{"formula": "CrB-type NbB (010) surface", "xc": "r²SCAN", "γ_surf [J m-2]": 3.46}
{"formula": "In2Sr9As6Te3", "sg": "Aem2", "case": "neutral V(Te), Te-rich", "xc": "r2SCAN+rVV10", "defect formation enthalpy ΔHf [eV]": 4.33}
{"formula": "FePt", "sg": "Pmma", "xc": "r²SCAN", "shear modulus μ [GPa]": 72, "Young's modulus E [GPa]": 195, "measured": "FePt (P4/mmm): shear modulus 90.5 GPa (293 K, electromagnetic acoustic resonance), Young's modulus 237.2 GPa (293 K, electromagnetic acoustic resonance)"}
{"formula": "NiTbP", "sg": "P63/mmc", "xc": "r²SCAN", "shear modulus μ [GPa]": 67, "Young's modulus E [GPa]": 172}
{"formula": "V3Zn2O8", "sg": "R-3m", "xc": "r2SCAN+U", "average volume per atom [Å^3/atom]": 10.8}
{"formula": "BaYHO2", "sg": "P4/mmm", "case": "(101) surface", "xc": "r²SCAN", "remark": "perhaps lowered by a distortion", "γ_surf [J m-2]": 0.66}
{"formula": "CrNi23Sn8", "sg": "Amm2", "xc": "r²SCAN", "density [g/cm3]": 9.63, "formation energy ΔEcp relative to the most competing phases [meV/atom]": 24, "cohesive energy [eV per atom]": 4.38, "N(EF) [per eV per atom]": 0.57}
{"formula": "NiAs-type MnAs (10-10) surface", "xc": "r²SCAN", "work function φ [eV]": 4.86}